formula, symmetry, system, expt., method, remark, result
InPdCuY, "F-43m, No. 216", -, -, LAK, -, calculated band gap 0.0 eV
PdSe2, P21/c, -, "PdSe2 (layered pentagonal, Pbca): band gap = 0.49 eV (300 K, photoconductor spectral response)", WC, -, calculated band gap 0.0 eV
AlCuAgIr, "F-43m, No. 216", lattice fixed to that of IrPdCuAl, -, DFT (PBEsol), -, lowest optical phonon at the zone centre (negative if imaginary) 150.1 cm⁻¹
In4Pd3Ir, "P4/mmm, No. 123", -, -, DFT (PBEsol), -, density of states within about 0.2 eV of the Fermi level 0.311 states/eV per atom
AlMo4C2As, "P-6m2, No. 187", -, -, MACE-MPA-0 (machine-learned potential), -, lowest optical phonon at the zone centre (negative if imaginary) 66.02 cm⁻¹
Se4I4Br3Cl, "P1, No. 1", -, -, r2SCANh, doubtful: it includes the strain energy of another functional's geometry, energy of mixing from SeICl and SeIBr in the P1 structure 1.557 meV/atom
MnIr3, P4/mmm, -, -, DFT (PBEsol), not the ground state, density 19.53 g/cm³; mean distance to the nearest neighbour 2.666 Å; lattice constant a 3.771 Å; lattice constant c 3.776 Å; mean distance from the Mn site to its 12 nearest neighbours 2.668 Å
CsK2I2Br, "Immm, No. 71", -, -, TASK, -, hole mass (harmonic mean over directions) 1.614 m_e
RuHfSi, "Pnma, No. 62", -, -, DFT (r2SCAN), -, density 10.84 g/cm³; mean distance to the nearest neighbour 2.550 Å; lattice constant a 6.396 Å; lattice constant b 4.060 Å; lattice constant c 7.260 Å; mean distance from the Ru site to its 12 nearest neighbours 2.794 Å
Al2RhRu2Ti, "P4mm, No. 99", -, -, PET-OMat-S (machine-learned potential), -, elastic constant C44 89.47 GPa; Poisson's ratio (Hill average) 0.280; longitudinal speed of sound in a polycrystal 6.371 km/s; transverse speed of sound in a polycrystal 3.520 km/s; elastic Debye temperature 484.9 K
GaAgW, "P4/nmm, No. 129", -, -, DFT (r2SCAN), -, volume 16 Å³/atom
PtNbS2Se2, "P-3m1, No. 164", -, -, BEEF-vdW, doubtful: it relaxed to a cell whose proportions differ from the given one's by over 8%, lowest optical phonon at the zone centre (negative if imaginary) 12.40 cm⁻¹
Ti3Ru4Pt, Pmmm, -, -, DFT (r2SCAN), -, density 10.67 g/cm³; mean distance to the nearest neighbour 2.611 Å; lattice constant a 3.166 Å; lattice constant b 4.278 Å; lattice constant c 8.537 Å; mean distance from the Pt site to its 8 nearest neighbours 2.679 Å
AgRbH2Cl4, "I222, No. 23", -, -, MN12-SX, -, calculated band gap 4.2 eV
InZn3ScO6, "R3m, No. 160", -, -, DFT (r2SCAN), -, calculated band gap 1.8 eV
Ag2WSe4, I-42m, -, -, rVV10, doubtful, mean electron mass 0.62 m_e
ZrSi3CGe3, "R3m, No. 160", -, -, r2SCAN-L, -, density of states within about 0.2 eV of the Fermi level 0.068 states/eV per atom
AgCdZr4, "P4/mmm, No. 123", -, -, MACE-MPA-0 (machine-learned potential), without LO-TO splitting, top optical phonon 179 cm-1
Ag4SiGeS6, "Cm, No. 8", -, -, DFT (r2SCAN), -, volume 22 Å³/atom
Hg2SnSiAs4, I-4, +2% biaxial strain in the (001) plane, -, PET-MAD-S 1.6 (machine-learned potential), -, lowest optical phonon at the zone centre (negative if imaginary) 34.66 cm⁻¹
Al3PAsSb, "C222, No. 21", -, -, DFT (PBEsol), -, hole mass (harmonic mean over directions) 0.240 m_e; shear modulus (Hill average) 36.71 GPa; Young's modulus (Hill average) 93.49 GPa; Poisson's ratio (Hill average) 0.273; Vickers hardness (empirical estimate) 5.544 GPa
ScPdNiIn, F-43m, -, -, hybrid DFT (HSE06), without LO-TO splitting, top optical phonon 222 cm-1
Mg3HgO4, Imm2, -, -, RS-DDH, -, calculated smallest direct gap 3.048 eV
Zn5MgO6, "P31m, No. 157", -, -, LMBJ, -, hole mass (harmonic mean over directions) 1.238 m_e
V2TiZrN4, "Pmmm, No. 47", -, -, DFT (PBEsol), -, density of states within about 0.2 eV of the Fermi level 0.642 states/eV per atom; shear modulus (Hill average) 170.9 GPa; Young's modulus (Hill average) 429.0 GPa; Poisson's ratio (Hill average) 0.255; longitudinal speed of sound in a polycrystal 9.003 km/s; transverse speed of sound in a polycrystal 5.163 km/s
CoIrRuNb, "Pmmm, No. 47", -1.6% (001) biaxial strain, -, HSE03+SOC, -, calculated band gap 0.0 eV
AlNi4CuP, "P4/mmm, No. 123", lattice fixed to that of PdNi4AlP, -, HISS, -, calculated band gap 0.0 eV
CrB-type VB, Cmcm, -1.2% biaxial strain in the (100) plane, "unstrained VB (Cmcm): band gap = 0 eV (metallic, no gap)", optB88-vdW, -, calculated band gap 0.0 eV
Ga4Ni4YLaMg2, "C2/m, No. 12", -, -, hybrid DFT (HSE06), -, calculated band gap 0.0 eV
Ag2YLaTe4, "P21, No. 4", -, -, r2SCAN+D3(BJ), -, hole mass (harmonic mean over directions) 0.467 m_e
LuLiS2, "I41/amd, No. 141", -, -, DFT (r2SCAN), -, static permittivity 20
In2Sc3YN6, "P3m1, No. 156", +4.5% (10-10) biaxial strain, -, PET-OMat-S (machine-learned potential), without LO-TO splitting, top optical phonon 568 cm-1